First-principles data

Calculations on BaSrTi2O6 [Amm2] (-1.5% uniaxial strain along [010]) with rigid-ion Morse (force field) (remark: doubtful) yield a mean atomic volume of 12.4 Å3/atom.
As measured, unstrained MgSiO3 (Pbcn) has a volume of 10.75 Å³/atom (diffraction). With MACE-MPA-0 (machine-learned potential), we obtain for MgSiO3 [Pbcn] (-3% biaxial strain in the (010) plane) a mean atomic volume of 10.8 Å3/atom.
With PBE+D3(BJ), we obtain for ordered In₀.₅Ga₀.₅S [P6̄m2, hexagonal] a min. optical phonon freq. at Γ (imag. as negative) of 13.35 cm⁻¹.
Calculations on delafossite InAgO₂ [R3̄m, rhombohedral] with DFT (r2SCAN) (remark: doubtful) yield a directionally averaged hole effective mass (harmonic mean) of 1.200 m0.
With DFT (LDA), we obtain for ordered NbAs₀.₂₅P₀.₇₅ [Pmm2, orthorhombic] (biaxially strained by -1% in the (001) plane) a density of states N(E) averaged over approximately EF ± 0.2 eV of 0.170 states/eV per atom.
With PET-OMat-S (machine-learned potential), we obtain for SrGa2As2 [P21/c] a polycrystalline shear modulus in the Voigt-Reuss-Hill approximation of 24.29 GPa, an E_Hill of 60.56 GPa, a Hill-averaged Poisson ratio of 0.246, a longitudinal sound velocity vl (polycrystalline) of 3.801 km s⁻¹, a shear sound speed (polycrystalline) of 2.205 km s⁻¹ and a θD from elastic constants of 249.0 K.
With DFT-PBEsol, we obtain for SrMnTiSe₄ [Imma, orthorhombic] (biaxially strained by -1.5% in the (001) plane) a magnetic moment of 0.71 μ_B/atom.
Calculations on SnPb₂SeTe₂ [Imm2, orthorhombic] with HSE06@PBE yield a theoretical bandgap energy of 0.95 eV.